Simulation summary

DFT-LDA gives Hg3Zn2Al (space group Cmmm) (remark: doubtful: it includes the strain energy of another functional's geometry) a formation energy of 0.12 eV per atom.
DFT (r2SCAN) predicts that Zn2STe (space group P3m1) (+3% uniaxial strain along [11-20]) has a volume of 24.3 Å³ per atom.
PET-OMat-S (machine-learned potential) gives BaSrCo$_{2}$Ga$_{2}$Sn$_{4}$ (space group #38) a shear modulus (Hill average) of 27.27 GPa, a Young's modulus (Hill average) of 70.51 GPa, a Poisson's ratio (Hill average) of 0.293, a longitudinal speed of sound in a polycrystal of 3.744 km/s, a transverse speed of sound in a polycrystal of 2.026 km/s and an elastic Debye temperature of 233.6 K.
DFT (r2SCAN) predicts that Na$_{2}$AcLaSe$_{4}$ (space group #10) (on the lattice of Na2AcYSe4) has a lowest optical phonon at the zone centre (negative if imaginary) of 48.58 cm⁻¹, a mean electronic relative permittivity of 5.269 and a long-wavelength refractive index (mean over directions) of 2.295.
Experiment gives unstrained Fe2CoSi (F-43m) a saturation moment per atom of 1.22 μB (polycrystal, 5 K, SQUID magnetometry at 5 T). DFT (PBEsol) gives inverse Heusler Fe2CoSi (space group F-43m) (-0.75% biaxial strain in the (001) plane) a net magnetic moment of 1.22 μB per atom.
DFT (r2SCAN) predicts that BeCu$_{2}$Cl$_{4}$ (space group #121) (at 8 GPa) has a lowest optical phonon at the zone centre (negative if imaginary) of 55.93 cm⁻¹.
DFT (PBEsol) gives Cd5Hg2S6Se (space group Imm2) (-1% uniaxial strain along [100]) a computed band gap of 0.21 eV.
MS-B86bl gives KReCl$_{6}$ (space group #148) a density of states within about 0.2 eV of the Fermi level of 0.581 states/eV per atom, a spin polarisation near the Fermi level of 100 % and a largest spin moment on one atom of 1.637 μB.
MS0 gives MoSiGe (space group #153) an energy of mixing from MoSi2 and MoGe2 in the P6222 structure of 25.52 meV/atom.
SevenNet-0 (machine-learned potential) predicts that Rh$_{2}$CuSi$_{2}$ (space group #127) has a lowest optical phonon at the zone centre (negative if imaginary) of 20.13 cm⁻¹.
HSE12s predicts that Ca$_{4}$Mg$_{2}$BiAsSb$_{2}$ (space group #6) has a computed band gap of 1.01 eV.
DFT (r2SCAN) gives YAgAs (space group P63/mmc) (on the lattice of YPdAs) a computed band gap of 0.00 eV.